Simulation summary

Pb2OF5 (C2/m, monoclinic) by SevenNet-l3i5 (machine-learned potential) (remark: without LO-TO splitting) => top optical phonon 598 cm⁻¹
iron(III) vanadate (Cmmm, orthorhombic) by SevenNet-0 (machine-learned potential) => volume 10.5 Å³ per atom [experimental value: FeVO4 (Cmcm): volume = 11.86 Å³/atom (diffraction)]
titanium monosilicide (Cmmm, orthorhombic) by AM05 => density of states within about 0.2 eV of the Fermi level 0.531 states/eV per atom
TiSiC2 (P3m1) by RPBE => calculated band gap 1.06 eV
Na2TaSbO6 (R-3, rhombohedral) by DFT-PBE => hole mass (harmonic mean over directions) 2.551 m_e
ordered Ge0.5Si0.5C (P-6m2, hexagonal), uniaxial strain ∥ [0001]: +1% by PBE+D3(BJ) => hole mass (harmonic mean over directions) 0.526 m_e
LaRu3Si2 (P6/mmm, hexagonal), +3% (0001) biaxial strain by DFT-PBEsol => volume 16.5 Å³ per atom [experimental value: unstrained LaRu3Si2 (P63/m): volume = 16.55 Å³/atom (diffraction)]
Si2GeSn (P-4m2), -1% biaxial strain in the (001) plane by MS2 => energy relative to the unstrained cell 2.142 meV/atom, mean in-plane stress, positive in tension -1.375 GPa
NiWO4 (P2/c) by DFT-r2SCAN => net moment 0.33 μB per atom
Fe2Ni (P-3m1, trigonal) by PW91 => net moment 1.98 μB per atom
TiCd2 (P63/mmc, hexagonal) by DFT-PBE => density 7.343 g/cm³, mean distance to the nearest neighbour 2.879 Å, lattice constant a 5.648 Å, lattice constant c 8.929 Å, mean distance from the Cd site to its first shell of neighbours 3.001 Å
FeCoB2 (Pmn21), +3.6% shear strain between [001] and [100] by DFT-PBE => calculated band gap 0.00 eV
zinc telluride by DFT-PBEsol => lattice constant a 6.066 Å, density 5.743 g/cm³, mean distance to the nearest neighbour 2.627 Å, shortest distance from Zn to its first shell of neighbours 2.627 Å, longest distance from Zn to its first shell of neighbours 2.627 Å [experimental value: a = 6.101 Å (zincblende, 298 K), density = 5.636 g/cm³ (cubic, single crystal, 298 K)]
SrCaHf2O6 (Pmm2, orthorhombic) by WC => mean electron mass 0.73 electron masses
wurtzite CdTe (P63mc) by DFT-PBE => elastic constant C33 65.42 GPa, elastic constant C44 11.56 GPa, Poisson's ratio (Hill average) 0.335, longitudinal speed of sound in a polycrystal 3.175 km/s, transverse speed of sound in a polycrystal 1.583 km/s, elastic Debye temperature 159.4 K [experimental value: CdTe (F-43m): Poisson's ratio = 0.4, Debye temperature = 162 K; CdTe (zincblende, F-43m): longitudinal speed of sound = 3.4 km/s (300 K), transverse speed of sound = 1.7 km/s (300 K)]
PtAg2Cu3 (P4mm, tetragonal) by PET-OMat-S (machine-learned potential) => energy of formation -0.01 eV per atom
FeNiCdZn (Pmm2, orthorhombic) by DFT-PBE => volume 14.4 Å³ per atom
NaLiTaNbO6 (R3), +2.4% biaxial strain in the (0001) plane by PET-MAD-S 1.6+D3(BJ) (machine-learned potential) => energy relative to the unstrained cell 9.017 meV/atom, mean in-plane stress, positive in tension 5.096 GPa
Ta3Zr5Si8 (Pmm2, orthorhombic) by DFT-PBEsol (remark: doubtful: it includes the strain energy of another functional's geometry) => energy of formation -0.48 eV per atom
ordered Sn0.5Si0.5O2 (I41md, tetragonal), +1.2% (001) biaxial strain by r²SCAN+rVV10 => hole mass (harmonic mean over directions) 1.468 m_e
hexagonal nickel(II) selenide (P63/mmc, hexagonal), +2% biaxial strain in (11-20), no Poisson relaxation by vdW-DF-cx => density of states within about 0.2 eV of the Fermi level 0.709 states/eV per atom, energy relative to the unstrained cell 9.269 meV/atom, mean in-plane stress, positive in tension 4.780 GPa
hexagonal gallium(II) telluride by DFT-r2SCAN => calculated band gap 0.25 eV [experimental value: GaTe (P63/mmc): smallest direct gap = 1.45 eV (film, optical transmission)]
VMoSSe3 (P3m1, trigonal), lattice fixed to that of TaMoSSe3 by PBE+D3(BJ) => density of states within about 0.2 eV of the Fermi level 0.196 states/eV per atom, spin polarisation near the Fermi level -40.08 %, largest spin moment on one atom 0.906 μB
InGa5Al2Se8 (P3m1, trigonal), +1.5% (0001) biaxial strain by PBE+D3(BJ) => volume 25.7 Å³ per atom
SnSb2Te4, atomically thin sheet by DFT-r2SCAN => mean in-plane Young's modulus of the sheet 79.42 N/m
TiVO4, sheet, +1.5% uniaxial strain in its plane, at right angles to a shortest lattice vector, other dimensions held by DFT-PBE => work function 6.28 eV
In2TeSe, sheet, +1% biaxial strain in its plane by DFT (LDA) => ionization potential 5.43 eV
Ge3N2O3 (Cmc21, orthorhombic) by mBJ (remark: doubtful) => hole mass (harmonic mean over directions) 1.597 m_e
niobia (Pbam, orthorhombic) by DFT-r2SCAN => calculated band gap 2.90 eV [experimental value: Nb2O5 (phase not stated): band gap = 3.4 eV (n-type)]
GeSi2O6 (C2, monoclinic) by DFT-PBEsol => mean electron mass 0.54 electron masses
ScAlN2 (R-3m) by SevenNet-0+D3(BJ) (machine-learned potential) => volume 9.8 Å³ per atom
aluminium antimonide by DFT-PBEsol => volume 29.2 Å³ per atom [experimental value: volume = 28.86 Å³/atom (diffraction)]